| Formula | Space group | Case | Theory | Remark | Result | experimental value |
|---|---|---|---|---|---|---|
| Ca₂Zn₂In intermetallic | P4/mbm | neutral interstitial oxygen atom, 30-atom cell, from the pure elements | r2SCAN | doubtful: a label or description may not fit the structure that was computed | formation energy -3.71 eV | - |
| BaMgAuAg intermetallic | R3m | - | OFR2 | doubtful: it includes the strain energy of another functional's geometry | formation energy -0.45 eV/atom | - |
| LiNbO3-type magnesium titanate | - | tungsten replacing titanium, 1 in 8 | optPBE-vdW | - | reflectance at 589 nm 15.60 %; refractive index at 589 nm 2.305; extinction coefficient at 589 nm 0.001; refractive index at 193 nm 2.247; extinction coefficient at 193 nm 1.199 | - |
| CsAgCdTe₂ (cesium silver cadmium telluride) | I4̄m2 | (100) facet, 4.6 Å film | PBEsol | - | surface energy 0.30 J/m2 | - |
| Cd₃Hg₂Se₅ (cadmium mercury selenide) | R3m | (112̄0) facet, 4.3 Å film | AM05 | - | electron affinity 3.56 eV | - |
| RaCd₂Sb₂ (radium cadmium antimonide) | P3̄m1 | silver replacing cadmium, 1 in 12 | PBEsol | - | substitution energy 0.61 eV | - |
| CdSb2O6 | P-31m | Mo substituting for Sb, 1 in 6 | PBEsol | - | theoretical widest gap near the Fermi level 1.767 eV; theoretical gap between filled and empty levels 0.000 eV | undoped CdSb2O6 (P-31m): band gap = 3.48 eV (powder, diffuse reflectance) |
| Co₃Ni intermetallic | Pmmn | - | mBEEF | - | density of states within about 0.2 eV of the Fermi level 0.551 states/eV per atom; spin polarisation near the Fermi level -56.21 %; largest spin moment on one atom 1.848 μB | - |